First-principles data

Task: estimate the PET-OMAD-S (machine-learned potential) result for HgZn<sub>6</sub>Te<sub>7</sub> in R3m.
Answer: shear modulus (Hill average) 20.28 GPa, Young's modulus (Hill average) 53.21 GPa, elastic constant C11 77.92 GPa, elastic constant C12 32.87 GPa, elastic constant C13 28.74 GPa and elastic constant C33 87.65 GPa

Q: What does DFT (PBE) give for Rb<sub>2</sub>ClBr in P4mm?
A: The hole mass (harmonic mean over directions) is 1.529 m_e.

Task: estimate the PET-OMAD-S (machine-learned potential) result for PtCu5Al2 in R-3m.
Answer: volume 12 Å³/atom

Q: What does DFT (PBEsol) give for ScSi<sub>2</sub>TaO<sub>8</sub> in I-4m2 (+1.5% biaxial strain in the (110) plane, other dimensions held) (remark: without LO-TO splitting)?
A: The highest zone-center phonon frequency is 989 cm-1.

Q: What does DFT (PBE) give for Cu4InAu3Sn4 in P4mm (+0.8% biaxial strain in the (001) plane)?
A: The volume is 20 Å³/atom.

Q: What does PET-OMat-S (machine-learned potential) give for AlLuN<sub>2</sub> in P4/mmm (on the lattice of ScAlN2)?
A: The shear modulus (Hill average) is 195.6 GPa, the Young's modulus (Hill average) is 480.2 GPa, the elastic constant C11 is 557.6 GPa, the elastic constant C12 is 206.7 GPa, the elastic constant C13 is 134.6 GPa and the elastic constant C33 is 582.2 GPa.

Task: estimate the DFT (PBEsol) result for Fe<sub>2</sub>InAgTe<sub>4</sub> in I-42m (-0.75% biaxial strain in the (001) plane) (remark: doubtful: the cell may not be fully relaxed).
Answer: net magnetic moment 0.0 μB/atom

Task: estimate the optB86b-vdW result for cubic perovskite rubidium manganese fluoride.
Answer: net magnetic moment 0.0 μB/atom

Q: What does DFT-LDA give for NbTiAlC in P63mc?
A: The density of states within about 0.4 eV of the Fermi level is 0.350 states/eV per atom.

When unstrained SiC (3C (zinc blende), F-43m) is measured, the highest zone-centre phonon is 797.5 cm⁻¹ (292 K, FTIR reflectance).
Q: What does DFT (PBEsol) give for 4H-silicon carbide (+1% uniaxial strain along [11-20]) (remark: without LO-TO splitting)?
A: The highest zone-center phonon frequency is 904 cm-1.

Task: estimate the DFT (r2SCAN) result for SnHf<sub>3</sub>O<sub>8</sub> in Immm (remark: without LO-TO splitting).
Answer: highest zone-center phonon frequency 792 cm-1

As measured, InP (F-43m) has a shear modulus of 34.3 GPa (isotropic average of measured elastic constants), a Young's modulus of 95 GPa (polycrystal), a C11 of 102.2 GPa (zinc-blende, single crystal, 298 K, average of three measurements, ultrasound velocity), a C12 of 57.6 GPa (single crystal, 298 K) and a C44 of 46 GPa (single crystal, 298 K).
Task: estimate the DFT (PBEsol) result for ZB indium phosphide.
Answer: shear modulus (Hill average) 32.28 GPa, Young's modulus (Hill average) 83.44 GPa, elastic constant C11 94.83 GPa, elastic constant C12 53.16 GPa and elastic constant C44 43.29 GPa

Q: What does DFT (PBE) give for niobium carbide in Fm-3m (on the lattice of HfC)?
A: The mean distance to the nearest neighbour is 2.324 Å and the mean distance from the Nb site to its 6 nearest neighbours is 2.324 Å.

Task: estimate the DFT (PBEsol) result for Na2WO4 in Fd-3m (-4.5% uniaxial strain along [111], other dimensions held).
Answer: energy relative to the unstrained cell 8.548 meV/atom and uniaxial stress, positive in tension -4.689 GPa

Task: estimate the r2SCAN+rVV10 result for HfMoSe4 in P-6m2 (at 6 GPa).
Answer: density of states at the Fermi level 0.205 states/eV per atom

Measurements on unstrained AgBiS2 (P-3m1) find a volume of 22.79 Å³/atom (diffraction).
Q: What does CHGNet 0.3.0+D3(BJ) (machine-learned potential) give for silver bismuth sulfide in R-3m (+1.2% uniaxial strain along [11-20])?
A: The volume is 21 Å³/atom.